HSE06 gives tetragonal HfO<sub>6</sub>RuSr<sub>2</sub> (space group I4/m) a largest local magnetic moment (spin contribution) of 1.170 μB. PBE+U predicts that Zn2Ni2TiSiO8 (space group Imm2) has a largest local magnetic moment (spin contribution) of 1.792 μB. PBE predicts that triclinic CuLi<sub>2</sub>O<sub>8</sub>W<sub>2</sub> (space group P-1) has a largest local magnetic moment (spin contribution) of 0.598 μB. Measurements on CuLi2O8W2 (P-1) find an ordered moment of 0.65 μB (for Cu, 1.5 K, neutron powder diffraction). HSEsol gives a 2D sheet of trigonal cobalt chloride (CoCl<sub>2</sub>) (space group P-3m1) (1L nanosheet) a largest local magnetic moment (spin contribution) of 2.656 μB. r2SCAN predicts that the monoclinic CoF<sub>4</sub>Li(010) surface (space group P2<sub>1</sub>/c) (7.2 Å thick film) (remark: not the ground state) has a largest local magnetic moment (spin contribution) of 2.929 μB. PBE predicts that a neutral Ge vacancy (site 1 of 3) in SnGe3Si2N8 (space group Pm) (28-atom cell) (remark: doubtful) has a largest local magnetic moment (spin contribution) of 0.364 μB. PBE+D3(BJ) gives rhombohedral Cl<sub>6</sub>Li<sub>2</sub>Re (space group R-3) a largest local magnetic moment (spin contribution) of 2.198 μB. PBE+U predicts that tetragonal magnesium chromite (MgCr<sub>2</sub>O<sub>4</sub>) (space group I4<sub>1</sub>/amd) has a largest local magnetic moment (spin contribution) of 2.967 μB. Experimentally, MgCr2O4 (I41/amd) has an ordered moment of 1.63 μB (for Cr, neutron powder diffraction).